Simulation summary

1. BaCuO3 (space group P63/mmc): SevenNet-0 (machine-learned potential) shear modulus (Hill average) 19.81 GPa, Young's modulus (Hill average) 54.87 GPa, elastic constant C11 143.0 GPa, elastic constant C12 67.79 GPa, elastic constant C13 41.07 GPa, elastic constant C33 133.1 GPa
2. GaInSe2 (space group P-3m1, No. 164): PET-OMat-S+D3(BJ) (machine-learned potential) shear modulus (Hill average) 15.48 GPa, Young's modulus (Hill average) 39.55 GPa, elastic constant C11 71.77 GPa, elastic constant C12 24.22 GPa, elastic constant C13 11.79 GPa, elastic constant C33 41.26 GPa
3. In5PAs4 (space group Cm, No. 8): PET-OMat-S+D3(BJ) (machine-learned potential) shear modulus (Hill average) 26.50 GPa, Young's modulus (Hill average) 68.59 GPa, Poisson's ratio (Hill average) 0.294, Vickers hardness (empirical estimate) 4.001 GPa
4. In3GaP4 (space group Amm2): MACE-MPA-0 (machine-learned potential) shear modulus (Hill average) 30.82 GPa, Young's modulus (Hill average) 80.52 GPa, Poisson's ratio (Hill average) 0.306, Vickers hardness (empirical estimate) 4.653 GPa, longitudinal speed of sound in a polycrystal 5.000 km/s, transverse speed of sound in a polycrystal 2.641 km/s
5. Al6CuRu2 (space group C2/m, No. 12): PET-MAD-S 1.6 (machine-learned potential) shear modulus (Hill average) 71.70 GPa, Young's modulus (Hill average) 184.1 GPa, Poisson's ratio (Hill average) 0.284, longitudinal speed of sound in a polycrystal 6.441 km/s, transverse speed of sound in a polycrystal 3.539 km/s, elastic Debye temperature 489.9 K
6. beta-Si3N4: PET-OMat-S+D3(BJ) (machine-learned potential) shear modulus (Hill average) 117.8 GPa, Young's modulus (Hill average) 303.7 GPa, elastic constant C11 408.4 GPa, elastic constant C12 184.2 GPa, elastic constant C13 112.9 GPa, elastic constant C33 522.3 GPa; vs lab value: shear modulus = 123 GPa (β), Young's modulus = 310 GPa (ceramic, hot-pressed, >95% Si3N4), C11 = 438 GPa (β, gas-pressure sintered polycrystal, single-crystal constants derived from X-ray elastic constants via Kröner model, X-ray diffraction), C12 = 195 GPa (β, single crystal), C13 = 120 GPa (β, single crystal, single-crystal grains in sintered ceramic), C33 = 600 GPa (β, whiskers)
7. NiCoFe (space group I4mm, No. 107): EAM (force field) shear modulus (Hill average) 56.20 GPa, Young's modulus (Hill average) 150.4 GPa, elastic constant C11 264.7 GPa, elastic constant C12 60.36 GPa, elastic constant C13 143.2 GPa, elastic constant C33 173.9 GPa; vs lab value: NiCoFe (alloy, Fm-3m): shear modulus = 65 GPa (isotropic average from single-crystal sound velocities), Young's modulus = 174 GPa (isotropic average from single-crystal sound velocities)
8. In2AgCuSe4 (space group I-4, No. 82): r2SCAN+rVV10 shear modulus (Hill average) 17.05 GPa, Young's modulus (Hill average) 46.70 GPa, energy of mixing from CuInSe2 and AgInSe2 in the I-42d structure 4.361 meV/atom, Poisson's ratio (Hill average) 0.369, longitudinal speed of sound in a polycrystal 3.781 km/s, transverse speed of sound in a polycrystal 1.720 km/s
9. HfTi2CN2 (space group Imm2, No. 44): PET-MAD-S 1.6 (machine-learned potential) shear modulus (Hill average) 160.3 GPa, Young's modulus (Hill average) 394.4 GPa, Poisson's ratio (Hill average) 0.230, longitudinal speed of sound in a polycrystal 7.451 km/s, transverse speed of sound in a polycrystal 4.410 km/s, elastic Debye temperature 663.1 K
10. SrCaAu4O8 (space group I-4): MACE-MPA-0 (machine-learned potential) shear modulus (Hill average) 39.47 GPa, Young's modulus (Hill average) 103.0 GPa, highest zone-centre vibration of the computed cell 566.9 cm⁻¹, energy of mixing from SrAu2O4 and CaAu2O4 in the I41/a structure 2.366 meV/atom, Poisson's ratio (Hill average) 0.305, longitudinal speed of sound in a polycrystal 4.004 km/s
11. SnSi2N4 (space group Pm, No. 6): PET-MAD-S 1.6 (machine-learned potential) shear modulus (Hill average) 79.93 GPa, Young's modulus (Hill average) 204.5 GPa, highest zone-centre vibration of the computed cell 1015 cm⁻¹, Poisson's ratio (Hill average) 0.279, Vickers hardness (empirical estimate) 12.07 GPa, longitudinal speed of sound in a polycrystal 7.584 km/s
12. Si4SnGe3 (space group Fmm2): PET-OMat-S (machine-learned potential) shear modulus (Hill average) 44.89 GPa, Young's modulus (Hill average) 110.0 GPa, energy of mixing from SiGe and SiSn in the Pmma structure 7.922 meV/atom
13. LaGe2TaO8 (space group I-4m2, No. 119): PBE shear modulus (Hill average) 61.77 GPa, Young's modulus (Hill average) 164.3 GPa, elastic constant C11 285.4 GPa, elastic constant C12 49.77 GPa, elastic constant C13 108.5 GPa, elastic constant C33 387.2 GPa
14. SrBa3F8 (space group Pm-3m, No. 221): PET-MAD-S 1.6+D3(BJ) (machine-learned potential) shear modulus (Hill average) 30.44 GPa, Young's modulus (Hill average) 78.95 GPa, highest zone-centre vibration of the computed cell 331.8 cm⁻¹, energy of mixing from BaF2 and SrF2 in the Fm-3m structure 12.01 meV/atom, Poisson's ratio (Hill average) 0.297, longitudinal speed of sound in a polycrystal 4.670 km/s
15. Ge13Si (space group R3m, No. 160): GFN1-xTB (tight binding) shear modulus (Hill average) 34.24 GPa, Young's modulus (Hill average) 88.25 GPa, elastic constant C11 118.7 GPa, elastic constant C12 47.68 GPa, elastic constant C13 42.50 GPa
16. Cd4TeSSe2 (space group Cm): MACE-MPA-0+D3(BJ) (machine-learned potential) shear modulus (Hill average) 12.05 GPa, Young's modulus (Hill average) 33.13 GPa, highest zone-centre vibration of the computed cell 244.8 cm⁻¹, Poisson's ratio (Hill average) 0.375, longitudinal speed of sound in a polycrystal 3.334 km/s, transverse speed of sound in a polycrystal 1.493 km/s
17. GaLiSe2 (space group R3m, No. 160): PET-OMAD-S+D3(BJ) (machine-learned potential) shear modulus (Hill average) 14.85 GPa, Young's modulus (Hill average) 39.62 GPa, elastic constant C11 73.83 GPa, elastic constant C12 38.18 GPa, elastic constant C13 21.64 GPa, elastic constant C33 56.43 GPa
18. BaPbSr2HF7 (space group Pm, No. 6): SevenNet-0 (machine-learned potential) shear modulus (Hill average) 23.62 GPa, Young's modulus (Hill average) 61.33 GPa, highest zone-centre vibration of the computed cell 1217 cm⁻¹, energy of mixing from Sr3BaHF7 and Pb3BaHF7 in the Amm2 structure -16.72 meV/atom, Poisson's ratio (Hill average) 0.298, longitudinal speed of sound in a polycrystal 4.045 km/s
19. NiIrSi2 (space group Pmc21, No. 26): PET-OMat-S (machine-learned potential) shear modulus (Hill average) 81.90 GPa, Young's modulus (Hill average) 214.2 GPa
20. In5P4As (space group Imm2, No. 44): PBE shear modulus (Hill average) 30.14 GPa, Young's modulus (Hill average) 77.23 GPa, Poisson's ratio (Hill average) 0.281, Vickers hardness (empirical estimate) 4.551 GPa, longitudinal speed of sound in a polycrystal 4.554 km/s
21. Al2AsSb (space group P3m1): PBEsol shear modulus (Hill average) 31.91 GPa, Young's modulus (Hill average) 81.48 GPa, elastic constant C11 106.9 GPa, elastic constant C12 41.26 GPa, elastic constant C13 31.13 GPa, elastic constant C33 126.5 GPa
22. Hf2ZrS4Te2 (space group C2/m): PBE+D3(BJ) shear modulus (Hill average) 22.49 GPa, Young's modulus (Hill average) 54.49 GPa, highest zone-centre vibration of the computed cell 310.6 cm⁻¹, Poisson's ratio (Hill average) 0.211, longitudinal speed of sound in a polycrystal 3.163 km/s, transverse speed of sound in a polycrystal 1.913 km/s
23. HgMg5SSe5 (space group Cm, No. 8): MACE-MPA-0 (machine-learned potential) shear modulus (Hill average) 16.38 GPa, Young's modulus (Hill average) 43.86 GPa, highest zone-centre vibration of the computed cell 308.5 cm⁻¹
24. BaZrAl4Si3Ge (space group Pm): MACE-MPA-0 (machine-learned potential) shear modulus (Hill average) 33.38 GPa, Young's modulus (Hill average) 86.42 GPa, highest zone-centre vibration of the computed cell 381.7 cm⁻¹, energy of mixing from BaZrAl4Ge4 and BaZrAl4Si4 in the P2/m structure 3.185 meV/atom, Poisson's ratio (Hill average) 0.294, longitudinal speed of sound in a polycrystal 5.441 km/s
25. NbTi2CN2 (space group Immm, No. 71): SevenNet-0 (machine-learned potential) shear modulus (Hill average) 137.3 GPa, Young's modulus (Hill average) 356.8 GPa
26. Pb6Te2SSe3 (space group Cm): PET-OMAD-S (machine-learned potential) shear modulus (Hill average) 17.10 GPa, Young's modulus (Hill average) 44.63 GPa, highest zone-centre vibration of the computed cell 176.4 cm⁻¹, energy of mixing from Pb2SSe and Pb2TeSe in the Cm structure 11.76 meV/atom, Poisson's ratio (Hill average) 0.305, longitudinal speed of sound in a polycrystal 2.743 km/s
27. zinc blende InSb: PBEsol (remark: doubtful: the k-mesh, or the interpolation on it, may be too coarse) shear modulus (Hill average) 13.10 GPa, Young's modulus (Hill average) 35.64 GPa, elastic constant C44 15.39 GPa, Poisson's ratio (Hill average) 0.361, longitudinal speed of sound in a polycrystal 3.258 km/s, transverse speed of sound in a polycrystal 1.521 km/s; vs lab value: shear modulus = 22.1 GPa (isotropic average of measured elastic constants), Young's modulus = 61.9 GPa (zincblende, isotropic polycrystal average), C44 = 30.2 GPa (cubic, single crystal, 298 K), Poisson's ratio = 0.27 (sphalerite), longitudinal speed of sound = 3.59 km/s (293 K), transverse speed of sound = 1.91 km/s (293 K)
28. InAl2B3Sb5As (space group P1, No. 1): PET-OMat-S (machine-learned potential) shear modulus (Hill average) 35.82 GPa, Young's modulus (Hill average) 89.75 GPa, highest zone-centre vibration of the computed cell 535.6 cm⁻¹, energy of mixing from Al2InB3Sb6 and Al2InB3As6 in the Cm structure -39.19 meV/atom, Poisson's ratio (Hill average) 0.253, Vickers hardness (empirical estimate) 5.409 GPa
29. Al4GaInN6 (space group Cm, No. 8): MACE-MPA-0 (machine-learned potential) shear modulus (Hill average) 96.97 GPa, Young's modulus (Hill average) 244.9 GPa, highest zone-centre vibration of the computed cell 809.7 cm⁻¹, energy of mixing from GaAl2N3 and InAl2N3 in the Cmc21 structure 8.536 meV/atom, Poisson's ratio (Hill average) 0.263, Vickers hardness (empirical estimate) 14.64 GPa
30. In8AgNi3 (space group P422, No. 89): SevenNet-0 (machine-learned potential) shear modulus (Hill average) 9.16 GPa, Young's modulus (Hill average) 25.93 GPa, highest zone-centre vibration of the computed cell 166.7 cm⁻¹, energy of mixing from AgIn2 and NiIn2 in the I4/mcm structure 21.13 meV/atom, Poisson's ratio (Hill average) 0.415, longitudinal speed of sound in a polycrystal 2.773 km/s
31. W2ZnCdO8 (space group P2, No. 3): PBEsol shear modulus (Hill average) 42.15 GPa, Young's modulus (Hill average) 114.8 GPa
32. Ag6Ca6SbAsP4 (space group P-6, No. 174): PET-MAD-S 1.6 (machine-learned potential) shear modulus (Hill average) 38.73 GPa, Young's modulus (Hill average) 96.82 GPa, highest zone-centre vibration of the computed cell 261.1 cm⁻¹, energy of mixing from Ca3Ag3AsP2 and Ca3Ag3SbP2 in the P-62m structure 3.841 meV/atom, Poisson's ratio (Hill average) 0.250, longitudinal speed of sound in a polycrystal 4.678 km/s